DFT results

compound	symmetry	system	theory	remark	result	experiment
Hf2Mo2CN2	Imm2	-	DFT-r2SCAN	-	density of states within about 0.2 eV of the Fermi level 0.440 states/eV per atom	-
BaPdCuGa	R3m, No. 160	(0001) biaxial strain, ε = -1.5%	DFT-PBEsol	-	density of states within about 0.2 eV of the Fermi level 0.629 states/eV per atom; mean Fermi velocity 5.102 10⁵ m/s; mean in-plane stress, positive in tension -2.385 GPa	-
Nb2W3Mo4	P-3m1	+1% biaxial strain in the (0001) plane, other dimensions held	HLE17	-	density of states within about 0.2 eV of the Fermi level 0.584 states/eV per atom	-
CdBe₃SeTe₃	Amm2, No. 38	-	PBEsol+D3(BJ)	without LO-TO splitting	top optical phonon 526 cm-1	-
ErIrSi₃	I4mm, No. 107	-	DFT-HSE06	-	theoretical band gap 0.00 eV	-
SrCuIn	C2/m, No. 12	at the lattice parameters of SrAgIn	vdW-DF-cx	-	density of states within about 0.2 eV of the Fermi level 0.567 states/eV per atom	-
NiSn	P63/mmc	-	DFT-r2SCAN	-	energy of formation -0.21 eV/atom	NiSn (phase not stated): formation enthalpy = -62.7 kJ/mol (298 K)
HfGeO₄ (hafnium germanate)	I4₁/a, No. 88	under uniaxial strain of -1.2% in the [100] direction	DFT-PBEsol	-	static permittivity 17.8	-
AuMnS₂	R3̄m, No. 166	-	DFT-PBEsol	-	net moment 0.50 μB/atom	-
NaLi₂AgHfS₄	P4̄2m, No. 111	-	DFT-r2SCAN	-	density 3.397 g/cm³; mean distance to the nearest neighbour 2.487 Å; lattice constant a 6.072 Å; lattice constant c 5.985 Å; mean distance from Ag to its 4 nearest neighbours 2.614 Å; mean distance from Li to its 4 nearest neighbours 2.514 Å	-
ilmenite-type TiNiO₃	-	-	r2SCAN+rVV10	not the ground state	net moment 0.40 μB/atom	saturation moment per atom = 0.446 μB (in a saturating field, 1.5 K, pulsed-field magnetisation)
HfMo3N4	Pm-3m	-	PET-OMat-S (machine-learned potential)	-	longitudinal speed of sound in a polycrystal 6.782 km/s; transverse speed of sound in a polycrystal 3.288 km/s; elastic Debye temperature 501.6 K	-
ordered Mg₀.₇₅Zn₀.₂₅O	Pm, No. 6	-	mBEEF	-	energy of formation -2.60 eV/atom	-
GaB₄N₃P₂	Imm2, No. 44	-	MS0	-	volume 9.3 Å³/atom	-
ScSiTe₃	P3̄1m, No. 162	-	PET-OMat-S+D3(BJ) (machine-learned potential)	without LO-TO splitting	top optical phonon 497 cm-1	-
MgCu₂SiSeTe₃	Cm, No. 8	-	PET-MAD-S 1.6 (machine-learned potential)	without LO-TO splitting	top optical phonon 366 cm-1	-
In2Ga2AlAs5	I-4m2	-0.8% biaxial strain in the (001) plane	DFT-r2SCAN	-	energy relative to the unstrained cell 1.034 meV/atom; mean in-plane stress, positive in tension -0.839 GPa	-
Ti3Bi2	R-3m	-	r2SCAN+rVV10	-	volume 21.0 Å³/atom	-
rock salt scandium monosulphide	Fm3̄m, No. 225	under uniaxial strain of +2.4% in the [110] direction	DFT-PBEsol	-	lowest optical phonon at the zone centre (negative if imaginary) 314.0 cm⁻¹	-
HfIrRh2	P4/mmm	-	rSCAN	-	energy of formation -0.80 eV/atom	-
TaW3Ru2	Cmmm	-	r2SCAN+rVV10	doubtful: it includes the strain energy of another functional's geometry	energy of formation 0.06 eV/atom	-
BeAg₂SnS₄	I4̄, No. 82	-	PET-OMat-S (machine-learned potential)	-	energy of formation -0.45 eV/atom	-
CuGaBr₄	I4̄, No. 82	-	DFT-HSE06	-	mean electron mass 0.43 m_e	-
ZrHfSe₂Te₂	P2/m, No. 10	-	HSE06+D3(BJ)	-	bulk modulus 38 GPa	-